HSE06 hybrid DFT predicts that Li2MgMnF6 (R3) has a theoretical energy gap of 5.96 eV. r2SCAN+rVV10 predicts that La4 Sb1 Se2 Si1 (P2/m, No. 10) has a L* (CIELAB colour) of 62, an a* value of -1, a CIE b* of -4 and a chroma (C*ab) of 4. r2SCAN meta-GGA gives Bi1 O6 Ta1 Ti1 (P-31c, No. 163) an avg. Bader charge (Bi) of 2.13 e, an avg. Bader charge (Ti) of 2.34 e, an avg. Bader charge (Ta) of 3.00 e and an avg. Bader charge (O) of -1.24 e. r2SCAN meta-GGA gives C1 Ga2 Ni1 Ti3 (Fd-3m, No. 227) a ΔHf of -0.76 eV/atom. r2SCAN+rVV10 gives Ba1 Te4 Th1 (C2/m, No. 12) an elastic tensor component C11 of 66.5 GPa, an elastic tensor component C12 of 17.0 GPa, an elastic tensor component C13 of 25.9 GPa, an elastic tensor component C22 of 109 GPa, an elastic tensor component C23 of 21.0 GPa and an elastic tensor component C33 of 68.5 GPa. r2SCAN meta-GGA predicts that skutterudite IrSb₃ has an energy above the convex hull of 0.0 meV per atom, a cohesion energy of 4.09 eV/atom, a density ρ of 9.13 g/cm3 and a DFT+SOC formation energy of -0.391 eV/atom. Experiment gives IrSb3 (Im-3) a density of 9.35 g/cm³ (skutterudite) and a formation enthalpy of -182 kJ/mol (powder, high-temperature direct synthesis calorimetry). r2SCAN+U predicts that Mo4 O11 (P1, No. 1) has an average Bader volume per Mo atom of 9.9 Å3 and an average Bader volume per O atom of 15.9 Å3. r2SCAN+U gives V5O12 (C2) a magnetic moment per atom of 0.06 μB per atom. r2SCAN+rVV10 gives Cl6 Ir1 Pb1 Rb1 (P-31c, No. 163) a theoretical direct gap Eg,dir with spin-orbit coupling included of 2.03 eV. r2SCAN+rVV10 predicts that Na2BaSiS4 (I-42m) has a ΔHf of -1.54 eV/atom. r2SCAN meta-GGA gives Cr1 Ti1 V1 W1 (F-43m, No. 216) an elastic tensor component C11 of 317 GPa, an elastic tensor component C12 of 119 GPa and an elastic tensor component C44 of 58.2 GPa. r2SCAN meta-GGA gives InAl5 (C2/m) an imaginary part of the interband dielectric function at 3 eV of 5.3 and an imaginary part of the interband dielectric function at 5 eV of 1.0. r2SCAN+rVV10 gives Na3TlAt4 (Cmmm) an effective mass of electrons of 0.44 m_e. r2SCAN+rVV10 shifted to the HSE06 gap gives Cs2 Np1 Sc2 Te6 (C2/m, No. 12) a theoretical absorption onset relative to the band gap of 0.19 eV, a photon energy hν at the 10 per micron onset of direct absorption of 1.86 eV, a direct absorption coefficient at 589 nm of 10 per μm and an ideal solar conversion efficiency of a 0.5 micron thick PV cell without phonon-assisted absorption of 26.0 %. r2SCAN meta-GGA gives Pt7Cu3 (C2/m) a plasma frequency of 4.57 eV, a vF,rms of 4.06 ×10⁵ m/s, a product of resistivity and mean free path of 10.9 ×10⁻¹⁶ Ω m², a minimum plasma frequency of 3.57 eV, a highest plasma frequency ωp in any direction of 5.23 eV and a ρ0λ along the best axis of 8.89 ×10⁻¹⁶ Ω m². r2SCAN meta-GGA predicts that Cu4 Hf1 Zn1 (F-43m, No. 216) has an elastic tensor component C11 of 227 GPa, an elastic tensor component C12 of 118 GPa and an elastic tensor component C44 of 86.4 GPa.